First-principles data

PBEsol+SOC gives WC-type molybdenum monophosphide ((112̄0) biaxial strain, ε = +2%) a D(E) averaged from about 0.2 eV below to about 0.2 eV above EF of 0.398 states/eV per atom, an average band velocity magnitude at EF of 6.137 10⁵ m/s, a strain energy of 16.83 meV/atom and an average of the two in-plane principal stresses (tension taken as positive) of 9.277 GPa. r²SCAN gives Co₃Cr₂ in No. 139 (at 20 GPa) (remark: doubtful) a magnetic moment of 0.44 μB/atom. HSE06 gives CdCuMg₂O₄ in No. 25 a calculated bandgap of 1.55 eV. PBEsol+U+SOC gives Gd₂S₂Te in No. 164 (cell parameters taken from Ac₂S₂Te) a calculated bandgap of 1.10 eV. r²SCAN gives CdGe₂PdPt in No. 119 a D(E) averaged from about 0.2 eV below to about 0.2 eV above EF of 0.342 states/eV per atom. EAM (force field) predicts that Co₄CuTa in No. 216 (remark: without LO-TO splitting) has a maximum zone-center phonon frequency (no LO-TO splitting) of 457 cm-1. r²SCAN predicts that In4Al2NAs5 in P3m1 (at 1.5 GPa) has a 589 nm reflectivity of 29.82 %, an index of refraction n for 589 nm light of 3.368, a k at 589 nm of 0.343, an index of refraction n for 193 nm light of 1.436 and a k at 193 nm of 2.464. HSE06 gives Cd₃HgS₄ in No. 160 a calculated bandgap of 1.53 eV. LDA gives Ba₃LaMg₄ in No. 123 a D(E) averaged from about 0.2 eV below to about 0.2 eV above EF of 0.907 states/eV per atom. PBEsol+DMFT gives IrMo₂O₆ in No. 164 (at 2.5 GPa) (remark: not the ground state) a largest lasting magnetic moment of any d shell in the paramagnetic regime of 1.844 Bohr magnetons and a largest equal-time local magnetic moment of any d shell of 2.180 Bohr magnetons. r²SCAN predicts that Al₂STe₂ in No. 44 (remark: doubtful) has an electron effective mass of 0.37 m_0. r2SCAN+rVV10 gives MoNbS₆Ti in No. 156 (+2% biaxial (0001) strain at constant perpendicular cell length) (remark: doubtful: the average over energy may be far from the value at the Fermi level itself, and can even change the other way) a D(E) averaged from about 0.2 eV below to about 0.2 eV above EF of 0.524 states/eV per atom. r2SCAN+D3(BJ) predicts that C10H6As4O4 in Fmmm has a calculated bandgap of 0.00 eV. evGW@r2SCAN gives C₁₄H₁₆Cl₂N₂O₆ in No. 2 a calculated bandgap of 4.79 eV. Experimentally, C22H14 (P-1) at ambient pressure has an optical gap of 1.78 eV (10 K, reflectance and transmission). HISS predicts that pentacene (C₂₂H₁₄) in No. 2 (at 2 GPa) has a calculated minimum direct energy gap of 1.007 eV. PET-OMat-S (machine-learned potential) gives Cd₃MgTe₄ in No. 115 a VRH shear modulus G of 12.70 GPa, an aggregate Young's modulus Y (VRH) of 33.96 GPa, an elastic stiffness coefficient c11 of 55.92 GPa, an elastic stiffness coefficient c12 of 19.38 GPa, an elastic stiffness coefficient c13 of 29.43 GPa and an elastic stiffness coefficient c33 of 44.01 GPa. vdW-DF2 gives AtNTi in No. 59 a bulk elastic modulus of 37 GPa. LDA gives C₁₇H₁₅AsO₄ in No. 1 (remark: doubtful: it includes the strain energy of another functional's geometry) a ΔEf of -0.19 eV atom⁻¹. r²SCAN predicts that CsCdCoH6 in P312 (at 3 GPa) has an electron effective mass of 1.07 m_0. B3PW91 predicts that MgS₃Si in No. 15 has a calculated bandgap of 3.52 eV. MACE-MPA-0 (machine-learned potential) gives Ba₅OP₂Se in No. 123 an elastic stiffness coefficient c44 of 16.12 GPa, an isotropic Poisson ratio (VRH) of 0.276, a longitudinal wave velocity of the polycrystalline aggregate of 3.911 km/s, a transverse sound velocity vt of the polycrystalline aggregate of 2.176 km/s and a Debye temperature (elastic) of 222.1 K. optB88-vdW predicts that CoMn₃Sn₂V₂ in No. 160 (remark: doubtful: the average over energy may be far from the value at the Fermi level itself, and can even change the other way) has a D(E) averaged from about 0.2 eV below to about 0.2 eV above EF of 0.448 states/eV per atom. r2SCAN+D3(BJ) gives C₈H₁₂N₄ in No. 2 (-2.4% [001] uniaxial strain) an electron effective mass of 3.31 m_0. r²SCAN predicts that Rh5Pt4 in I4/mmm (+1.5% uniaxial strain along [110], other dimensions held) has a D(E) averaged from about 0.2 eV below to about 0.2 eV above EF of 1.728 states/eV per atom and a uniaxial stress (tension positive) of 5.747 GPa.